Computed values

WMo3N4 [P-6m2, hexagonal], +1% uniaxial strain along [1-100]
functional: SevenNet-0 (machine-learned potential)
volume: 10.3 Å³ per atom

YVO3 [Pm-3m, cubic]
functional: PBE
remark: not the ground state
volume: 11.2 Å³ per atom
observed: YVO3 (Pnma): volume = 11.14 Å³/atom (diffraction)